First-principles data

formula & symmetry & case & experimental value & functional & remark & result \\
\hline
Ca1 In2 Ni2(010) & C2/m, monoclinic & d$_{slab}$ = 6.0 Å & - & HSE12s & - & vacuum work function 3.69 eV \\
B4 Cd1 Mg1 & Pmmm, orthorhombic & - & - & OFR2 & - & calculated E$_{g}$ 0.00 eV \\
Au1 Hf2 Ta1(110) & P4/mmm, tetragonal & d$_{slab}$ = 4.7 Å & - & SG4 & doubtful: it includes the strain energy of another functional's geometry & specific surface energy 2.04 J/m2 \\
Ni2 Pb1 Sn3 Zn1 & Cm, monoclinic & - & - & LDA & - & calculated E$_{g}$ 0.00 eV \\
magnesium aluminate (MgAl$_{2}$O$_{4}$) & I4$_{1}$/amd, tetragonal & As substituting for O (As$_\text{O}$), 1 of 16 replaced & - & TASK & - & calculated widest band gap in the vicinity of the Fermi level 4.161 eV; calculated occupied-unoccupied gap 0.000 eV \\
B11 TiAg & - & Sc substituting for Ti (Sc$_\text{Ti}$), 1 of 16 replaced & - & r²SCAN & - & ΔE$_{sub}$ 0.10 eV \\
Fe1 Pt4(110) & I4/m, tetragonal & d$_{slab}$ = 4.3 Å & - & HSE06 & - & vacuum work function 5.46 eV \\
Al1 Cu1 Ga1 Hf1 & Pmmm, orthorhombic & neutral Cu on the Al site (Cu$_\text{Al}$), 32-atom supercell & - & HSEsol & - & D(E) averaged from about 0.4 eV below to about 0.4 eV above E$_{F}$ 0.289 states/eV per atom \\
Sc8SiAs3Te4 & R-3m & Cl substituting for Te (site 1 of 2), 1 in 8 & - & r²SCAN+SOC & - & D(E) averaged from about 0.4 eV below to about 0.4 eV above E$_{F}$ 0.433 states/eV per atom \\
Sc2TiZn3 & P4/mmm & (110) surface, 4.6 Å film & - & HSEsol & doubtful: it includes the strain energy of another functional's geometry & specific surface energy 1.67 J/m2 \\
ScCo6Ge4Si2 & P6/mmm & (10-11) surface, 3.7 Å film & - & vdW-DF3-opt2 & - & vacuum work function 4.82 eV \\
layered perovskite Li$_{2}$SrTa$_{2}$O$_{7}$ & I4/mmm, tetragonal & S substituting for O (S$_\text{O}$) (5-fold site), 1 of 14 replaced & undoped Li2SrTa2O7 (I4/mmm): band gap 3.9 eV (powder, diffuse reflectance) & GGA-PBEsol & - & calculated widest band gap in the vicinity of the Fermi level 1.762 eV; calculated occupied-unoccupied gap 1.762 eV \\
rock-salt scandium monoselenide(110) & Fm$\bar{3}$m, cubic & d$_{slab}$ = 9.5 Å & - & HSE06 & - & D(E) averaged from about 0.2 eV below to about 0.2 eV above E$_{F}$ 0.462 states/eV per atom \\
Ni3 Si3 Y1 & I4/mmm, tetragonal & Au substituting for Ni (Au$_\text{Ni}$) (5-fold site), 1 of 12 replaced & - & LDA & - & D(E) averaged from about 0.4 eV below to about 0.4 eV above E$_{F}$ 0.379 states/eV per atom \\
Ag4 Al1 La5(101) & P4/mmm, tetragonal & d$_{slab}$ = 11.0 Å & - & LDA & - & D(E) averaged from about 0.2 eV below to about 0.2 eV above E$_{F}$ 1.087 states/eV per atom \\
Sn2Si3C4Ge & Imm2 & - & - & r²SCAN & - & calculated E$_{g}$ 0.00 eV \\
Sc6MnBi2 & P-62m & - & - & HSE06 & - & formation energy -0.29 eV atom⁻¹ \\
Cu2 Zn3(010) & Fdd2, orthorhombic & d$_{slab}$ = 9.2 Å & - & r²SCAN & - & vacuum work function 4.46 eV \\
Al2 Pd8 Sb1(110) & C2/m, monoclinic & d$_{slab}$ = 11.6 Å & - & HSE06 & doubtful: it includes the strain energy of another functional's geometry & specific surface energy 1.41 J/m2 \\
Nb2 Pt1 Si2 & P4/mbm, tetragonal & - & - & GGA-PBEsol & - & D(E) averaged from about 0.4 eV below to about 0.4 eV above E$_{F}$ 0.547 states/eV per atom \\
Be1 Mg1 Te4 Zn2 & Pm, monoclinic & - & - & vdW-DF2 & - & calculated E$_{g}$ 1.24 eV \\
SbSeCl & P3m1 & sheet, 1 layer & - & rVV10 & doubtful & VBM depth below vacuum 6.02 eV \\
Ga4P3Sb & I-42m & neutral Ga-on-P antisite (site 2 of 2), 32-atom cell, from the pure elements & - & r²SCAN & doubtful & ΔE$_{f}$ 2.00 eV \\
ullmannite-type IrBiTe(001) & - & d$_{slab}$ = 9.8 Å & - & PET-MAD-S 1.6 (machine-learned potential) & - & specific surface energy 0.97 J/m2 \\
Ni1 Pd1 Sn4(010) & P2$_{1}$/c, monoclinic & d$_{slab}$ = 7.0 Å & - & HSE06 & doubtful: the cells may differ in a second way, such as a distortion that only some of them made, so their differences needn't come from the stated change & vacuum work function 4.26 eV \\
GST124 (GeSb$_{2}$Te$_{4}$) & R3m, rhombohedral & Pb substituting for Ge (Pb$_\text{Ge}$), 1 of 4 replaced & - & r²SCAN+rVV10 & - & a 4.253 Å; c lattice constant 43.23 Å; average nearest-neighbor distance at the 3-coordinate dopant site 3.042 Å; change in cell volume per atom 2.285 % \\
Ga1 In1 S2 & P2$_{1}$/m, monoclinic & - & - & GGA-PBEsol & - & lowest optical phonon frequency at Γ (imaginary shown as negative) 36.20 cm-1 \\
VNi2Ga & I4/mmm & - & - & HSE06 & - & calculated E$_{g}$ 0.00 eV \\
CsCl-type PdIn & - & W substituting for In (W$_\text{In}$), 1 of 16 replaced & - & rev-vdW-DF2 & doubtful: it includes the strain energy of another functional's geometry & ΔE$_{sub}$ 2.86 eV \\
Ca1 Cl1 Cs1 F1 H1 & Pmmm, orthorhombic & - & - & HSE06 & - & incompressibility 30 GPa \\
Ag7 Al3 Ca2 & P2/m, monoclinic & neutral Ca on the Ag site (Ca$_\text{Ag}$) (site 2 of 5), 24-atom supercell, referenced to the pure elements & - & MS-B86bl & doubtful: it includes the strain energy of another functional's geometry & ΔE$_{f}$ 0.75 eV \\
BaCuSn & C2/m & (010) surface, 4.4 Å film & - & HSE06 & - & vacuum work function 2.42 eV \\